Calculated properties

rhombohedral Ga2Al3PAs4 (R3m) by PBEsol → energy of formation -0.41 eV/atom
Ruddlesden–Popper Sr4Ti3O10, -0.8% biaxial strain in the (110) plane by PBEsol (remark: without LO-TO splitting) → top optical phonon 752 cm-1
monoclinic MgHgS2 (C2/m) by MACE-MPA-0 (machine-learned potential) → volume 22.6 Å³/atom
trigonal La2Ag2SiZn (P3m1), on the lattice of La2Ag2SiSn by r2SCAN → density of states within about 0.2 eV of the Fermi level 0.915 states/eV per atom, Drude plasma energy (mean over directions) 3.244 eV, Drude plasma energy (in the basal plane) 3.199 eV, Drude plasma energy (along c) 3.331 eV, resistivity times mean free path, ρλ (mean over directions) 15.98 10⁻¹⁶ Ω m², resistivity times mean free path, ρλ (in the basal plane) 18.17 10⁻¹⁶ Ω m²
hexagonal HfZrTiN3 (P63mc) by LAK (remark: doubtful: it includes the strain energy of another functional's geometry) → energy of formation -1.71 eV/atom
fluorite-type CoSi2 (Fm-3m), -3% uniaxial strain along [111], other dimensions held by r2SCAN → resistivity from phonons at 300 K (in the basal plane) 8.441 μΩ cm, resistivity from phonons at 300 K (along c) 8.368 μΩ cm, electron-phonon coupling constant λ 0.382, electrons' mean free path at 300 K 11.61 nm; vs observed: unstrained CoSi2 (Fm-3m): resistivity 15 μΩ cm (single crystal, 298 K, high residual resistivity from defects); unstrained CoSi2 (fluorite, Fm-3m): resistivity 15 μΩ cm (298 K, approximate)
InGa2AlP4 (Pm) by vdW-DF2 → volume 24.0 Å³/atom
B3 magnesium telluride by LDA → volume 33.1 Å³/atom; vs observed: MgTe (P63mc): volume 33.00 Å³/atom (diffraction)
orthorhombic silver aluminate (AgAlO2) (Pna21), -3.6% biaxial strain in the (001) plane, other dimensions held by r2SCAN (remark: without LO-TO splitting) → top optical phonon 931 cm-1; vs observed: unstrained AgAlO2 (3-layer polytype, R-3m): highest zone-centre phonon 711 cm⁻¹ (powder, Raman)
tetragonal Li2TlPO4 (I-42m), -1% uniaxial strain along [100] by r2SCAN → volume 12.5 Å³/atom
Rb2Zn2PAs (P-6m2) by M06-SX → computed smallest direct gap 1.016 eV
orthorhombic Ga4AlP4Sb (Imm2) by HSE06 → computed smallest direct gap 1.431 eV